formula; symmetry; system; experiment; theory; remark; result
Rb4PdPtC4; C2/m; +3% shear strain between [010] and [100]; -; DFT (PBE); doubtful; reciprocal of the direction-averaged inverse hole effective mass 0.516 m_e
zinc-blende ZnS; -; under uniaxial strain of -2.4% in the [110] direction; unstrained ZnS (sphalerite, F-43m): band gap 3.6 eV; DFT (PBEsol); -; calculated band gap 1.81 eV
AlTiBi2O6; P4/mmm; -; -; DFT (r2SCAN); -; heat of formation -2.18 eV atom⁻¹
Na6AsPSe8; P-4; -1.5% biaxial strain in the (001) plane; -; HSE06@PBE; -; calculated minimum direct band gap 1.459 eV
MoZrCSi; R3m; -; -; PET-MAD-S 1.6 (machine-learned potential); -; wavenumber of the lowest-lying optical phonon at the Brillouin zone centre (negative if imaginary) 175.0 cm-1
Mo4S6SeTe; P3m1; -; -; rev-vdW-DF2; doubtful: the gap is so narrow that the bands may be inverted; electron effective mass m* 0.64 m_e
Pd2HfTe4Se2; P3m1; under biaxial strain of +0.8% in the (0001) plane; -; rSCAN; -; DOS near E_F (about ±0.2 eV) 0.443 states/eV per atom
ZrPbO3; Amm2; under biaxial strain of +2% in the (001) plane; -; DFT-LDA; -; electron effective mass m* 0.32 m_e
Zn2VSc; P4/mmm; -; -; DFT (PBEsol); -; average volume per atom 15.7 Å^3/atom
ordered Ga0.5Al0.5Sb; P3m1; -; -; DFT (PBE); -; average volume per atom 30.3 Å^3/atom
ordered WGe0.25Si1.75; Amm2; at 8 gigapascals; -; DFT (PBEsol); -; DOS near E_F (about ±0.4 eV) 0.127 states/eV per atom
cubic TiBaO3; Pm-3m; -; band gap 3.41 eV (thermal gap from high-temperature equilibrium conductivity (above 600 C), conductivity minimum vs PO2); r2SCANh; -; calculated minimum direct band gap 3.034 eV
VTiO4; I41md; under biaxial strain of +2.25% in the (001) plane; -; DFT (PBEsol); doubtful; strain-induced change in total energy 11.39 meV/atom
Hf2SrBaO6; P4/mmm; under biaxial strain of -1% in the (100) plane; -; GLLB-SC; doubtful; reciprocal of the direction-averaged inverse hole effective mass 1.802 m_e
ordered Hg0.25Cd0.75S; P3m1; -; -; DFT (PBE); -; average volume per atom 26.3 Å^3/atom
Ti2ZrHfO8; C222; under uniaxial strain of +1.5% in the [010] direction; -; DFT (r2SCAN); -; average volume per atom 12.9 Å^3/atom
2H-Si0.5Ge0.5; -; -; -; DFT-LDA; -; bulk modulus B 86 GPa
ordered HgS0.25Te0.75; P-4m2; -; -; Stillinger-Weber (force field); -; wavenumber of the lowest-lying optical phonon at the Brillouin zone centre (negative if imaginary) 37.30 cm-1
Ga2La; P6/mmm; under biaxial strain of +0.5% in the (0001) plane; unstrained Ga2La (P6/mmm): volume 23.79 Å³/atom (diffraction); DFT (PBEsol); -; average volume per atom 23.4 Å^3/atom
AgNaO2; C2/m; applied [010]–[100] shear of +3%; -; PET-OMat-S (machine-learned potential); without LO-TO splitting; highest-frequency Γ mode without LO–TO splitting 555 cm-1
2H-WSe2; P63/mmc; -0.5% biaxial strain in the (0001) plane; "unstrained WSe2 (P63/mmc): a = 3.277, c = 12.947 Å (X-ray diffraction); unstrained WSe2 (hexagonal, P63/mmc): density 9.2 g/cm³ (298 K)"; PBE+D3(BJ); -; "cell length a 3.264 Å; length of lattice vector c 12.81 Å; density ρ 9.598 g/cm3; mean nearest-neighbor separation 2.533 Å; minimum distance from Se to its nearest neighbors 2.533 Å; distance from selenium to the furthest atom in its first coordination sphere 2.533 Å"
Hg3Ca; Pm-3m; -; -; DFT (PBEsol); -; average volume per atom 24.0 Å^3/atom
SbTaBr8; P2/m; -; -; SevenNet-0+D3(BJ) (machine-learned potential); -; wavenumber of the lowest-lying optical phonon at the Brillouin zone centre (negative if imaginary) -25.45 cm-1
MnCdPI; Cm; under biaxial strain of +2% in the (001) plane; -; DFT (PBEsol); -; net magnetization 0.00 Bohr magnetons per atom
cubic Sn2K2O3; -; under biaxial strain of -0.8% in the (111) plane; -; WC; -; "reciprocal of the direction-averaged inverse hole effective mass 0.175 m_e; strain-induced change in total energy 0.542 meV/atom; average in-plane stress (tensile positive) -0.528 GPa"
K2NaAlF6; Fm-3m; +3% biaxial strain in the (110) plane, other dimensions held; unstrained K2NaAlF6 (Fm-3m): highest zone-centre phonon 590 cm⁻¹ (infrared band); DFT (PBEsol); without LO-TO splitting; highest-frequency Γ mode without LO–TO splitting 563 cm-1
ordered Sn0.5Ge0.5; I-4m2; -; -; PET-OMAD-S (machine-learned potential); -; average volume per atom 22.5 Å^3/atom
AlLiS2; R-3m; -; -; optB88-vdW; -; heat of formation -1.49 eV atom⁻¹
Pb2TiNbO6; P4/mmm; -; -; DFT (PBEsol); -; heat of formation -2.27 eV atom⁻¹
In2CdSe4; I-42m; under biaxial strain of +1.2% in the (001) plane; -; MACE-MPA-0 (machine-learned potential); -; average volume per atom 30.9 Å^3/atom
ordered In0.25Ga0.75N; P-4m2; biaxially strained by +2.4% in the (001) plane, cell otherwise fixed; -; SevenNet-l3i5 (machine-learned potential); without LO-TO splitting; highest-frequency Γ mode without LO–TO splitting 601 cm-1
TiZrO4; Cmmm; -; -; MACE-MPA-0 (machine-learned potential); -; ΔE relative to R-3m -121.4 meV/atom